Computed values

* CuAlTe2 (space group I-42d): vdW-DF2 ΔHf -0.45 eV atom⁻¹
* EuIr2Si2 (space group I4/mmm): HSE06+D3 ΔHf -1.11 eV atom⁻¹
* hcp Mg: r2SCAN+D4 cell parameter a 3.175 angstrom, c-axis lattice parameter 5.147 angstrom [experimental value: a = 3.21, c = 5.21 Å (cph)]
* cubic pyrochlore AgSbO3, using the r²SCAN-relaxed structure: B3LYP calculated bandgap 2.37 eV [experimental value: band gap 2.3 eV (powder, spectroscopic ellipsometry)]
* alpha-GeS: r2SCANh calculated bandgap 1.79 eV [experimental value: band gap 1.8 eV (orthorhombic)]
* Nb2CAs MAX phase (space group P63/mmc): optB86b-vdW sound velocity, longitudinal 6.94 km s⁻¹, transverse acoustic velocity 3.98 km s⁻¹, TD 539 K [experimental value: Debye temperature 520 K (211 MAX phase, calorimetric)]
* rock-salt EuSe (space group Fm-3m): r2SCAN meta-GGA ΔHf -2.33 eV atom⁻¹ [experimental value: formation enthalpy -392.4 kJ/mol (rock-salt, 298 K)]
* ZnBr2 (space group I41/acd): vdW-DF3-opt2 cell volume per atom 28.5 Å3/atom [experimental value: volume 29.42 Å³/atom (diffraction)]
* C15 HfZn2 (space group Fd-3m): vdW-DF-cx total magnetic moment per atom 0.22 Bohr magnetons per atom
* body-centered cubic Ta: rVV10 bulk modulus B0 196 GPa [experimental value: bulk modulus 197 GPa (polycrystal, 293 K)]
* Gd3Ga5O12 (space group Ia-3d): revPBE site-resolved spin magnetic moment of Gd 6.84 μB
* Bi2Ge3O9 (space group P63/m): vdW-DF2 cell volume per atom 16.4 Å3/atom [experimental value: volume 14.86 Å³/atom (diffraction)]